Computed values

Within optB86b-vdW, AuTiZr2 [#123] (+1.6% biaxial strain in the (100) plane) (remark: doubtful) is found to have an average Fermi velocity of 2.611 10⁵ m/s.
LiYSe2 [I41/amd] (on the lattice of LiYS2) was studied in HSE06, where its calculated minimum direct band gap equals 2.086 eV.
Within PET-OMat-S (machine-learned potential), Sc2Pt3Zn [P-3m1] is found to have an atomic volume of 17 Å³ per atom.
Within SOGGA, NiAs-type PtSn [P63/mmc] is found to have a min. optical phonon freq. at Γ (imag. as negative) of 80.61 1/cm.
α-PtO2 [#186] (+1% biaxial strain in the (0001) plane) was studied in PET-OMat-S+D3(BJ) (machine-learned potential), where its κl,avg (300 K) equals 254.5 W m⁻¹ K⁻¹, its in-plane (⊥ c) lattice thermal conductivity at 300 K equals 379.7 W m⁻¹ K⁻¹, its c-axis κ_lat at 300 K equals 4.010 W m⁻¹ K⁻¹ and its average lattice thermal conductivity of the isotopically pure crystal at 300 K equals 273.9 W m⁻¹ K⁻¹.
Pd3NiSi8 [#221] was studied in LDA, where its E_form equals -0.3 eV atom⁻¹.
Within MACE-MPA-0+D3(BJ) (machine-learned potential), BiSBr [P21/m] is found to have an atomic volume of 30 Å³ per atom. As measured, BiSBr (Pnma) has a volume of 26.00 Å³/atom (diffraction).
Within HSE06, CuRhAg4 [#97] is found to have an electronic DOS in a window of about ±0.2 eV centered on the Fermi energy of 0.270 states/eV per atom.